First-principles data

crystal & space group & case & theory & remark & result & expt. \\
\hline
VBaS$_2$O$_8$ & R$\bar{3}$ & neutral O vacancy (Vac$_{\mathrm{O}}$) (3-fold site), 36-atom cell, from the pure elements & DFT-r2SCAN & - & defect formation enthalpy ΔH$_f$ 3.1 eV & - \\
Fe$_3$O$_4$ (iron(II,III) oxide) & Amm2 & Al atom occupying a Fe lattice site (Al$_{\mathrm{Fe}}$) (site 1 of 2), 1 in 18 & DFT-PBEsol & doubtful: the cell isn't fully relaxed & energy of substitution -3.4 eV & - \\
ordered PbSe$_{0.5}$Te$_{0.5}$ & I4$_1$/amd & (100) facet, 9.4 Å film & DFT-r2SCAN & - & E$_{vac}$ − E$_{VBM}$ 4.6 eV & - \\
GaAl$_3$In$_3$P$_2$As$_5$ & Cm & - & r²SCAN+D3(BJ)-ATM & - & m$_e$* 0.10 m_e & - \\
In2Ge2O7 & Fd-3m & Rh substituting for Ge, 1 in 8 & DFT-HSE06 & doubtful & calculated maximum gap around the Fermi energy 1.620 eV & undoped In2Ge2O7 (C2/m): band gap = 4.43 eV \\
IrNb$_2$S$_6$ & C2/m & - & r²SCAN+D3(BJ) & - & average DOS within approximately ±0.2 eV of the Fermi level 0.156 states/eV per atom & - \\
orthorhombic perovskite lanthanum yttrium oxide & - & - & MACE-MPA-0 (machine-learned potential) & - & average volume per atom 16 Å3/atom & - \\
FeCoNiGa & I-4m2 & neutral Ni-on-Ga antisite, 32-atom cell, from the pure elements & PET-OMat-S (machine-learned potential) & - & defect formation enthalpy ΔH$_f$ 0.7 eV & - \\
GaBiO$_3$ & R$\bar{3}$ & (11$\bar{2}$0) facet, 7.8 Å film & DFT-PBEsol & - & electron affinity χ 3.4 eV & - \\
Zr2TaFe & P4mm & (110) surface, 10.9 Å film & PET-OMat-S (machine-learned potential) & - & specific surface energy 1.6 J/m² & - \\
zinc-blende HgSe & F-43m & Cu substituting for Hg, 1 in 16 & vdW-DF-C09 & - & calculated gap between the highest occupied and lowest unoccupied levels 0.000 eV & - \\
AgYSrSe$_3$ & C2/m & neutral interstitial Ar (Ar$_{\mathrm{i}}$), 36-atom cell & DFT-HSE06 & - & calculated maximum gap around the Fermi energy 1.625 eV; calculated gap between the highest occupied and lowest unoccupied levels 1.625 eV & - \\
GeSi$_5$ & P$\bar{6}$m2 & Ga atom occupying a Si lattice site (Ga$_{\mathrm{Si}}$) (site 2 of 5), 1 in 40 & MACE-MPA-0 (machine-learned potential) & - & energy of substitution 0.2 eV & - \\
Ag$_2$PtY & I4/mmm & (100) facet, 4.0 Å film & WC & - & electron work function 3.0 eV & - \\
BiSb2GaSe6 & Cm & - & rVV10 & without LO-TO splitting & highest-frequency Γ mode without LO–TO splitting 202 cm⁻¹ & - \\
GeO$_2$ (germanium dioxide) & I$\bar{4}$ & Al atom occupying a Ge lattice site (Al$_{\mathrm{Ge}}$), 1 in 12 & DFT-r2SCAN & - & total spin magnetic moment of the cell 1 μ_B; maximum spin magnetic moment on a single atom 0.418 μ_B & - \\
Ir$_3$Fe & P4/mmm & Mo atom occupying an Ir lattice site (Mo$_{\mathrm{Ir}}$) (site 1 of 2), 1 in 24 & DFT-r2SCAN & - & average DOS within approximately ±0.4 eV of the Fermi level 0.898 states/eV per atom; total spin magnetic moment of the cell 0.001 μ_B; maximum spin magnetic moment on a single atom 3.089 μ_B & - \\
AlRuNbMg & F$\bar{4}$3m & neutral Ru-on-Al antisite defect (Ru$_{\mathrm{Al}}$), 32-atom cell & SCAN & doubtful & total spin magnetic moment of the cell 0.000 μ_B; maximum spin magnetic moment on a single atom 0.000 μ_B & - \\
Ga$_3$PdCa$_3$Ge$_2$ & P$\bar{6}$2m & (10$\bar{1}$0) facet, 17.9 Å film & HISS & doubtful: it includes the strain energy of another functional's geometry & specific surface energy 1.0 J/m² & - \\
In$_2$Pd & I4/mcm & (100) facet, 6.5 Å film & DFT-HSE06 & doubtful & average DOS within approximately ±0.2 eV of the Fermi level 0.432 states/eV per atom & - \\
NbPd2 & Immm & (010) surface, 11.7 Å film & DFT-PBEsol & - & specific surface energy 2.7 J/m² & - \\
Al$_7$La$_6$ & R$\bar{3}$m & (10$\bar{1}$1) facet, 9.9 Å film & DFT-PBEsol & - & average DOS within approximately ±0.2 eV of the Fermi level 0.944 states/eV per atom & - \\
AuZr$_4$As & P4/mcc & (101) facet, 4.2 Å film & HSE12s+SOC & - & electron work function 3.7 eV & - \\
ZnTe (zinc telluride) & P6$_4$22 & Pt atom occupying a Zn lattice site (Pt$_{\mathrm{Zn}}$), 1 in 12 & DFT-r2SCAN & doubtful & energy of substitution 1.3 eV & - \\
Ni$_2$IrGe$_2$Si & P4mm & - & vdW-DF-cx & - & average volume per atom 14 Å3/atom & - \\
InAuNi$_2$Sb & P3m1 & - & DFT-PBEsol & - & incompressibility 131 GPa & - \\
RhPdO2 & R-3m & (10-10) surface, 5.2 Å film & HISS & - & calculated band gap 0.0 eV & bulk RhPdO2 (R-3m): band gap = 0 eV (metallic, no gap) \\
AlIn$_3$N$_3$As & Pm & Te atom occupying an As lattice site (Te$_{\mathrm{As}}$), 1 in 4 & DFT-r2SCAN & - & average DOS within approximately ±0.4 eV of the Fermi level 0.145 states/eV per atom & - \\
CsBeF3 & P212121 & (001) surface, 19.4 Å film & HISS & - & electron affinity χ 0.4 eV & - \\
SnHf$_2$S$_5$Se & Cm & - & PET-MAD-S 1.6+D3(BJ) (machine-learned potential) & - & ΔH$_f$ -1.4 eV per atom & - \\
beta-yttrium disilicate & - & Mo atom occupying an Y lattice site (Mo$_{\mathrm{Y}}$), 1 in 6 & DFT-r2SCAN & doubtful: two programs disagree under PBEsol & maximum spin magnetic moment on a single atom 1.993 μ_B & - \\
FeB$_2$ (iron diboride) & P6$_3$/mmc & (10$\bar{1}$0) facet, 7.2 Å film & optPBE-vdW & - & calculated band gap 0.0 eV & - \\